compound & symmetry & functional & V$_{MLIP}$ (MLIP-relaxed geometry, not DFT-relaxed) [Å³ per atom] & formation energy from a machine-learning potential on its own relaxed structure without DFT relaxation [eV/atom] & machine-learned force field energy above the hull of competing phases (MLFF-optimised geometry, not optimised by DFT) [meV atom⁻¹] & experimental value \\
\hline
TmCoTe & F$\bar{4}$3m & a learned potential, on a structure that the potential relaxed and DFT didn't & 19.80 & -0.811 & 224 & - \\
La4Se3O7 & P-1 & a learned potential, on a structure that the potential relaxed and DFT didn't & 18.06 & -2.830 & 43 & - \\
AuCd2 & P6222 & a learned potential, on a structure that the potential relaxed and DFT didn't & 19.08 & -0.124 & 58 & - \\
YHg2 & P-62m & a learned potential, on a structure that the potential relaxed and DFT didn't & 22.94 & -0.612 & -26 & YHg2 (P6/mmm): volume 23.23 Å³/atom (diffraction) \\
TiGe & Cmcm & a learned potential, on a structure that the potential relaxed and DFT didn't & 15.91 & -0.573 & 43 & - \\
B$_{2}$CO$_{2}$F$_{6}$ & P$\bar{1}$ & a learned potential, on a structure that the potential relaxed and DFT didn't & 14.13 & -2.597 & 9 & - \\
SrPtNH$_{7}$ & Cmc2$_{1}$ & a learned potential, on a structure that the potential relaxed and DFT didn't & 10.44 & -0.404 & 46 & - \\
CaOs4B4 & I41/acd & a learned potential, on a structure that the potential relaxed and DFT didn't & 11.68 & -0.136 & 101 & - \\